First-principles data

Task: estimate the DFT-r2SCAN result for ordered Cd₀.₇₅Zn₀.₂₅S in P4̄3m, #215.
Answer: volume 24 Å3/atom

Task: estimate the DFT-HSE06 result for LaOs2Si2 in I4/mmm.
Answer: volume 18 Å3/atom

Task: estimate the DFT-r2SCAN result for PdTiGe in P6̄2m, #189 (ε_[112̄0] = -0.5%, uniaxial).
Answer: volume 16 Å3/atom
When unstrained PdTiGe (P-62m) is measured, the volume is 15.52 Å³/atom (293 K, diffraction).

Task: estimate the optB88-vdW result for CoScC₂ in P4/nmm, #129.
Answer: volume 10 Å3/atom

Task: estimate the r2SCAN+D3(BJ) result for NbMoSe3Te in P3m1 (-1% biaxial strain in the (0001) plane).
Answer: volume 22 Å3/atom

Q: What does DFT-PBEsol give for VTiSi in P4/nmm, #129?
A: The volume is 14 Å3/atom.

Q: What does DFT (LDA) give for LiClF2 in P63/mmc?
A: The volume is 12 Å3/atom.

Q: What does rVV10 give for ThSe₂Cl₂ in C2/m, #12 (under biaxial strain of +1.5% in the (001) plane)?
A: The volume is 30 Å3/atom.

Task: estimate the PET-OMat-S (machine-learned potential) result for Ir₃V₂ in I4/mmm, #139.
Answer: volume 14 Å3/atom

Q: What does OFR2 give for YRh2GaBC in Fmm2?
A: The volume is 14 Å3/atom.

Task: estimate the SevenNet-0 (machine-learned potential) result for CdMg6S7 in R3m.
Answer: volume 24 Å3/atom

Task: estimate the r2SCAN+D3(BJ)-ATM result for Li3Lu2ScTe6 in P-31m.
Answer: volume 27 Å3/atom

Q: What does DFT-r2SCAN give for Ta3NbPt in Cm?
A: The volume is 17 Å3/atom.

Q: What does DFT-PBEsol give for CaCd2PdPt in Cmcm?
A: The volume is 21 Å3/atom.

Q: What does mBEEF give for InScO₃ in Pna2₁, #33?
A: The volume is 12 Å3/atom.

Task: estimate the MACE-MPA-0 (machine-learned potential) result for PdTiZr in P4/nmm, #129.
Answer: volume 18 Å3/atom

Task: estimate the HISS result for AlMoV₄ in P4/mmm, #123 (at a pressure of 4 GPa).
Answer: volume 13 Å3/atom

Task: estimate the PET-OMat-S (machine-learned potential) result for SnTi₄MgC₂ in P6̄m2, #187.
Answer: volume 15 Å3/atom

Q: What does DFT (LDA) give for TlIrNbLi in F4̄3m, #216?
A: The volume is 16 Å3/atom.

Q: What does DFT-HSE06 give for Ga₄Zr₃LuLa₂ in C222, #21?
A: The volume is 24 Å3/atom.

Task: estimate the PET-OMat-S (machine-learned potential) result for MoBiN₃ in Cmcm, #63 (under biaxial strain of -3% in the (001) plane).
Answer: volume 14 Å3/atom

Q: What does r2SCAN+rVV10 give for Cd₂OSe in Pnma, #62?
A: The volume is 20 Å3/atom.

Q: What does HISS+SOC give for KH₂N in Cm, #8?
A: The volume is 14 Å3/atom.
Experiment gives KH2N (P21/m) a volume of 13.86 Å³/atom (diffraction).

Task: estimate the DFT-r2SCAN result for SnCu₂Mg in P4/mmm, #123.
Answer: volume 16 Å3/atom